Simulation summary

Zr3TiO4S4 (space group P4mm, #99)
functional: HSE06 hybrid DFT
formation enthalpy: -2.50 eV atom⁻¹

RuZn5 (space group P-62m, #189)
functional: DFT (PBEsol)
G-modulus: 39 GPa
elastic modulus: 106 GPa

FeGaRh2O6 (space group R3, #146)
functional: r²SCAN+U
calculated electronic band gap: 1.55 eV

Cu3TaSe4 (space group P-43m, #215), temperature: 300
functional: Boltzmann equation in PET-MAD, on a structure that the potential relaxed and DFT didn't
average κ_L at 300 K (MLIP, BTE): 5.89 W/(m K)
phonon thermal conductivity in the direction of highest conductivity at 300 K from Boltzmann transport calculations with an ML potential: 5.89 W/(m K)
Boltzmann-transport lattice thermal conductivity κ_l along the poorest-conducting direction at 300 K from a machine-learned force field: 5.89 W/(m K)
ratio of κ_L along the most conductive direction to that along the least conductive at 300 K (Boltzmann transport, ML interatomic potential): 1.00
isotropic average of κ_l at 300 K in the absence of isotopic disorder (MLFF-based Boltzmann transport calculation): 5.94 W/(m K)
MLIP-BTE average phonon linewidth normalized by frequency at 300 K: 2.60 %

Mn5Fe3Si16 (space group P4/mmm, #123), wavelength: 633, thickness: 10
functional: r²SCAN, for the best-conducting or the mean polarisation
remark: above a zero of ε1 at 0.70 eV that is too damped to count
energy of the first plasmon for the polarisation of highest conductivity or averaged over polarisations: 21.25 eV

ZrGeO4 (space group I4_1/a, #88)
functional: r2SCAN meta-GGA
G-modulus: 98 GPa
elastic modulus: 256 GPa

changchengite (BiIrS)
functional: r2SCAN meta-GGA
formation enthalpy: -0.34 eV atom⁻¹

cubic CsFeO2
functional: r²SCAN+U
formation enthalpy: -1.76 eV atom⁻¹

La2NpO4S (space group P4/mmm)
functional: r²SCAN+U
D_calc: 7.36 g/cm3
energy relative to competing phases: 56 meV per atom

Na5Li2Te2 (space group P4/nmm)
functional: r2SCAN meta-GGA
V/N: 29.9 Å^3/atom

Ta2Zn3Al14Si (space group C2/m)
functional: r2SCAN meta-GGA
net magnetic moment μ: 0.00 μ_B/atom

Si2O3Se (space group Ima2)
functional: a fit to the RPA's screening (on r²SCAN's bands)
range-separation parameter of the model dielectric function: 1.24 Å⁻¹

IrSiSe (space group P2_1/c, #14)
functional: DD-r²SCANH with spin-orbit coupling
DD-r2SCANH minimum direct gap minus fundamental gap: 0.14 eV

Li2CoZnH6 (space group Fm-3m, #225)
functional: DFT (PBEsol)
formation enthalpy: -0.21 eV atom⁻¹

BeAl2SiN4 (space group Pc)
functional: r2SCAN meta-GGA
V/N: 9.3 Å^3/atom

MgHg2CdTe4 (space group I-42m)
functional: derived from AMSET without the carriers' screening of phonons (r²SCAN's bands fitted to HSE06's, with spin-orbit coupling), and from the phonons' Boltzmann equation (r²SCAN+rVV10)
ZT_max (p-type, T = 300 K, calculated κ_ph): 0.24

CuGaAlF7 (space group Cc, #9)
functional: r²SCAN+D4
G-modulus: 29 GPa
elastic modulus: 68 GPa

CuPd3O4 (space group Pmna, #53)
functional: r²SCAN+U
net magnetic moment μ: 0.00 μ_B/atom

CdInGeAsSeCl2 (space group P-3m1, #164)
functional: HSE06 hybrid DFT
calculated electronic band gap: 1.40 eV

WSiC2 (space group P6_3/mmc, #194)
functional: r2SCAN meta-GGA
V/N: 9.2 Å^3/atom

VTeCl3OF4 (space group Cm, #8)
functional: r²SCAN+rVV10
D_calc: 3.44 g/cm3
energy relative to competing phases: 10 meV per atom
cohesion energy: 3.80 eV atom⁻¹

AcAlN2 (space group P2_1/c, #14)
functional: HSE06 hybrid DFT
remark: without LO-TO splitting
highest optical phonon frequency at Γ: 821 1/cm

CdZn(CN2)2 (space group P-4m2, #115)
functional: r²SCAN+rVV10
D_calc: 3.72 g/cm3
energy relative to competing phases: 65 meV per atom
cohesion energy: 4.75 eV atom⁻¹

BaAg8 (space group Cmcm)
functional: r2SCAN meta-GGA
bulk modulus K: 65 GPa

InAl4N5 (space group I-4m2, #119)
functional: r2SCAN meta-GGA
electronic contribution to the dielectric constant from r2SCAN: 4.77
observed: Al0.8In0.2N (alloy, P63mc): electronic permittivity 4.57 (film, in the basal plane, 300 K, spectroscopic ellipsometry)

Ag6Cd3Sb4Se9S3 (space group R3, #146)
functional: r2SCAN meta-GGA
V/N: 27.8 Å^3/atom

HfGeSi (space group Cmcm, #63)
functional: r²SCAN+rVV10
bulk modulus K: 131 GPa

(111) Ga4ON3 surface (space group P-43m, #215)
functional: r2SCAN meta-GGA
surface energy per unit area: 0.78 J m-2

VRhGe (space group F-43m, #216)
functional: HSE06 hybrid DFT
HSE06 minimum same-k energy spacing from the lowest conduction band to the next near the conduction band minimum (up to 5 eV): 0.38 eV

InSnGeAs (space group Pmn21), (101) surface
functional: r²SCAN+rVV10
surface energy per unit area: 0.87 J m-2

(102) Ir2Pt3P10 surface (space group P2_1/c, #14)
functional: r2SCAN meta-GGA
work function Φ: 5.28 eV

(201) Ti2PoO6 surface (space group Pnma, #62)
functional: r2SCAN meta-GGA
surface energy per unit area: 0.83 J m-2